Calculated properties

compound; space group; system; functional; remark; result; measured
Mn2PBr; P3m1; -; rev-vdW-DF2; -; "density 4.273 g/cc; mean distance to the closest neighbouring atom 2.352 Å; length of lattice vector a 3.870 Å; unit-cell edge length c 6.616 Å; average nearest-neighbor distance at the 3-coordinate Br site 2.575 Å"; -
Ni-Pt-Ag-Au compound NiPtAg2Au4; P4/mmm; -; vdW-DF; doubtful: it includes the strain energy of another functional's geometry; formation enthalpy 0.15 eV/atom; -
Cu2CoSnSe4; C2; -; DFT-PBE; -; "minimum first-shell distance around Sn 2.635 Å; longest Sn–neighbour distance in the first coordination sphere 2.639 Å"; -
Ti2HfMoC4; P2/m; -; LAK; -; mean density of states in a window of roughly ±0.2 eV centred on EF 0.356 states/eV per atom; -
ordered Sn0.125Ge0.75Si0.125; P3m1; +3% [0001] uniaxial strain, lateral dimensions fixed; DFT-PBEsol; -; "mean distance to the closest neighbouring atom 2.496 Å; minimum first-shell distance around Ge 2.473 Å; longest Ge–neighbour distance in the first coordination sphere 2.587 Å"; -
germanium (Ge); -; -; DFT-PBEsol; -; mean atomic volume 22.8 Å³ per atom; volume = 22.64 Å³/atom (298 K, diffraction)
B2 iron monoaluminide; -; -; AM05; -; mean atomic volume 11.5 Å³ per atom; volume = 12.32 Å³/atom (diffraction)
CuNiVO4; Cmcm; -; PBE+U; -; "length of lattice vector a 5.768 Å; b-axis length 8.743 Å; unit-cell edge length c 6.221 Å"; -
NaNb4O5F; P4/mmm; +1% isotropic strain within the (001) plane; DFT (r2SCAN); -; "mean density of states in a window of roughly ±0.4 eV centred on EF 0.206 states/eV per atom; E_strain 3.693 meV per atom; average of the two in-plane principal stresses (tension taken as positive) 4.832 GPa"; -
PdAuBi8; C222; -3% biaxial strain in the (100) plane; rev-vdW-DF2; -; calculated energy band gap 0.00 eV; -
pyrochlore La2Ti2O7; Fd-3m; +1% biaxial strain in the (001) plane; DFT (r2SCAN); -; mean atomic volume 13.0 Å³ per atom; unstrained La2Ti2O7 (P21): volume = 12.65 Å³/atom (diffraction)
lead hafnium titanium oxide Pb3HfTi2O9; P4mm; -; LAK; doubtful: it includes the strain energy of another functional's geometry; formation enthalpy -2.75 eV/atom; -
silver gold bromide AgAuBr2; P3m1; -; PBE+D3(BJ); -; formation enthalpy -0.17 eV/atom; -
barium chromium tungsten oxide Ba4Cr6WO16; Fmm2; -; PBE+U; -; maximum spin magnetic moment on a single atom 2.850 μ_B; -
CuSn2SbBr8; P4mm; -; rev-vdW-DF2; -; mean atomic volume 32.0 Å³ per atom; -
RbHgSe; Cmcm; -; WC; -; formation enthalpy -0.51 eV/atom; -
tin cadmium oxide SnCdO2; P4mm; -; optB88-vdW; -; formation enthalpy -1.15 eV/atom; -
LaCu3S3; R-3; -; MACE-MPA-0 (machine-learned potential); -; mean atomic volume 19.1 Å³ per atom; -
zinc monoselenide (ZnSe); -; -; DFT-PBEsol; without LO-TO splitting; highest optical phonon frequency at Γ 209 cm⁻¹; highest zone-centre phonon = 205 cm⁻¹ (zinc blende, powder, 300 K, Raman scattering)
wurtzite cadmium(II) sulfide; -; +2.4% biaxial strain in (11-20), no Poisson relaxation; Stillinger-Weber (force field); -; "E_strain 13.00 meV per atom; average of the two in-plane principal stresses (tension taken as positive) 3.354 GPa"; -
cobalt nickel silicide CoNiSi4; C2/m; -; DFT-PBE; -; mean atomic volume 13.1 Å³ per atom; -
Mg-Cu-Sn compound MgCu4Sn; F-43m; -; DFT-PBEsol; -; mean atomic volume 14.1 Å³ per atom; -
Ti2CO2; I-4m2; -; BLYP; -; lowest optical phonon frequency at Γ (imaginary shown as negative) 150.6 cm⁻¹; -
ordered Ga0.5Al0.5N; P3m1; 38% unlike-species pairs, P3m1 ordering; DFT-PBEsol; -; energy difference ΔE with respect to the P3m1 arrangement having 25% dissimilar-atom pairs 0.714 meV per atom; -
ordered Ta0.5Nb0.5Al3; C2/m; -; MACE-MPA-0 (machine-learned potential); -; mean atomic volume 15.3 Å³ per atom; -
sodium lithium manganese telluride NaLiMn2Te4; Pm; -; MACE-MPA-0 (machine-learned potential); -; lowest optical phonon frequency at Γ (imaginary shown as negative) -27.29 cm⁻¹; -
CdZnS2; P-4m2; +2% uniaxial strain along [110]; DFT (LDA); -; calculated Eg^dir 1.316 eV; -
Al4P2AsSb; Pmm2; -1% axial strain in the [010] direction; DFT-PBEsol; -; "longest Al–neighbour distance in the first coordination sphere 2.611 Å; mean lateral strain ε_lat 0.264 %"; -
sodium strontium lead sulfide Na2SrPbS4; I-42m; -; DFT (r2SCAN); -; harmonic mean of the directional hole effective masses 1.324 m_e; -
CuAlSe2; Amm2; +2% biaxial strain in the (001) plane; DFT (LDA); -; "mean density of states in a window of roughly ±0.2 eV centred on EF 0.223 states/eV per atom; average Fermi velocity 7.990 10⁵ m/s"; -
BN; P-6m2; +3% biaxial strain in the (0001) plane; HSE06@PBE; -; calculated Eg^dir 5.551 eV; BN (hexagonal (layered), P63/mmc): smallest direct gap = 6.42 eV (film, 300 K, photocurrent excitation spectroscopy)
thortveitite-type Mg2As2O7; C2/m; +1% biaxial strain in the (001) plane; SevenNet-0 (machine-learned potential); -; "E_strain 1.014 meV per atom; average of the two in-plane principal stresses (tension taken as positive) 1.302 GPa"; -